Simulation summary

AlAs₂In₂Sb (space group I4̄m2) was studied in PET-OMat-S (machine-learned potential), where its mean atomic volume equals 29.5 Å3/atom.

Within PBE+D3(BJ), S₄Se₃Sn₄Te (space group P3m1) (+2% axial strain in the [112̄0] direction) is found to have a mean atomic volume of 24.8 Å3/atom.

Bi₂SSeTe (space group P2₁/m) was studied in PBE+D3(BJ), where its mean atomic volume equals 29.1 Å3/atom.

Within PBE+D3(BJ), InS (space group R3m) is found to have a mean atomic volume of 26.2 Å3/atom. Measurements on InS (Pnnm) find a volume of 23.29 Å³/atom (diffraction).